DFT results

When monoclinic CrVO5P (C2/c, monoclinic) is calculated with r2SCAN, the mean atomic volume is 10.9 Å³/atom. We ran r2SCAN on cubic TlMnCrCl6 (thallium manganese chromium chloride) (F-43m, cubic) and found that its mean atomic volume is 25.5 Å³/atom. We ran r2SCAN+rVV10 on cubic LiAg3HfSe4 (lithium silver hafnium selenide) (P-43m, cubic) and found that its mean atomic volume is 25.7 Å³/atom. We ran r2SCAN+D4 on Si5H8Cl4 (I-4) and found that its mean atomic volume is 17.1 Å³/atom. Experiment gives it a volume of 17.44 Å³/atom (150 K, diffraction).